Simulation summary

| Crystal | Space group | Theory | Result | observed |
|---|---|---|---|---|
| B20 CoSi | - | OFR2 | spin magnetic moment μ_S on the cobalt atom 0.00 Bohr magnetons | - |
| ilmenite CoTiO3 | - | r²SCAN+rVV10 | spin magnetic moment μ_S on the cobalt atom 2.52 Bohr magnetons | ordered moment = 3.08 μB (for Co, at 1.5 K, by neutron diffraction, on a powder) |
| Co2FeGa | #225 | r²SCAN+rVV10 | spin magnetic moment μ_S on the cobalt atom 1.32 Bohr magnetons; spin magnetic moment μ_S on the iron atom 2.94 Bohr magnetons | - |
| Heusler Co2VGa | - | r²SCAN+D4 | spin magnetic moment μ_S on the cobalt atom 1.11 Bohr magnetons; spin magnetic moment μ_S on the vanadium atom 0.01 Bohr magnetons | - |